- BaAg2 (space group P6/mmm): DFT-PBEsol average volume per atom 28.3 Å3/atom [experiment: BaAg2 (Imma): volume = 28.16 Å³/atom (diffraction)]